[HSE06@PBE] ordered Ga0.5Al0.5P (space group R3m), (11-20) facet, 3.9 Å thick: ionization potential (IP) = 6.29 eV
[HSE06] 1T-hafnium diselenide, two-dimensional crystal, 4-layer: ionization potential (IP) = 5.93 eV
[PBEsol] ordered In0.5Ga0.5Sb (space group P3m1), (11-20) facet, 8.9 Å thick: ionization potential (IP) = 4.80 eV
[rev-vdW-DF2] HfSSe (space group P2_1/m), two-dimensional crystal, thickness 1 layer: ionization potential (IP) = 6.10 eV
[PBE] WSSe (space group R3m), sheet, 3 layers (remark: doubtful): ionization potential (IP) = 5.63 eV
[r²SCAN] ordered Sn0.25Si0.75C (space group P3m1), (11-20) facet, 8.0 Å thick: ionization potential (IP) = 5.18 eV
[PBEsol] Cd2SnO4 (space group Pbam), (010) surface, 10.0 Å film: ionization potential (IP) = 5.97 eV
[HSE06@PBE] SiO2, (0001) film, about 7 Å thick: ionization potential (IP) = 9.89 eV
[PW91] ordered Sc0.6Ga0.4N (space group C2/m), (100) facet, 13.5 Å thick: ionization potential (IP) = 4.06 eV
[HSE06@PBE] ordered ZnS0.5Se0.5 (space group R3m), (11-20) facet, 3.9 Å thick: ionization potential (IP) = 6.76 eV
[HSE06@PBE] Zn3SSeTe (space group Cm), (010) facet, 8.2 Å thick: ionization potential (IP) = 6.29 eV
[PBEsol+D3(BJ)] sodium tetrachlorobismuthate (NaBiCl4), two-dimensional crystal: ionization potential (IP) = 7.55 eV
[r2SCAN+rVV10] ordered GeSb2Se0.5Te3.5 (space group Cm), two-dimensional crystal, thickness 1 layer (remark: doubtful): ionization potential (IP) = 5.16 eV
[PBE+D3(BJ)] BiSbTe3 (space group Cm), two-dimensional crystal, thickness 1 layer: ionization potential (IP) = 5.04 eV
[rSCAN] α-Ga2O3 (space group R-3c), (0001) surface, 9.1 Å film: ionization potential (IP) = 7.30 eV
[r²SCAN] MgS (space group P63mc), (10-10) surface, 6.9 Å film: ionization potential (IP) = 6.52 eV
[HSE06+D3(BJ)] aluminum nitride (AlN), (10-10) facet, 13.5 Å thick: ionization potential (IP) = 6.50 eV; vs lab value: AlN (P63mc): ionisation energy 9.5 eV (air-exposed epitaxial film, unchanged after sputter and anneal, synchrotron ARUPS)
[RPBE] PbSbO2Br (space group I4mm), (100) facet, 7.9 Å thick: ionization potential (IP) = 5.39 eV
[PBE0@PBE] ordered GaSe0.5S0.5 (space group Pmn2_1), (100) facet, 9.3 Å thick: ionization potential (IP) = 6.00 eV
[PBE] 3R-molybdenum disulfide, two-dimensional crystal, 4-layer (remark: doubtful): ionization potential (IP) = 5.32 eV; vs lab value: MoS2 (2H monolayer, P63/mmc): ionisation energy 6.02 eV (monolayer, UPS)
[LDA] PbMgSeTe (space group R3m), (11-20) surface, 8.5 Å film: ionization potential (IP) = 5.32 eV
[r2SCAN+D3(BJ)] ordered In0.5Ga0.5Se0.5Te0.5 (space group P3m1), two-dimensional crystal, thickness 1 layer (remark: doubtful): ionization potential (IP) = 5.66 eV
[PBE] ordered Sn0.5Ge0.5O2 (space group Cmmm), (100) facet, 13.1 Å thick: ionization potential (IP) = 7.94 eV
[PBE] ordered Ga0.2Al0.8P0.6As0.4 (space group Imm2), (100) facet, 7.9 Å thick: ionization potential (IP) = 5.52 eV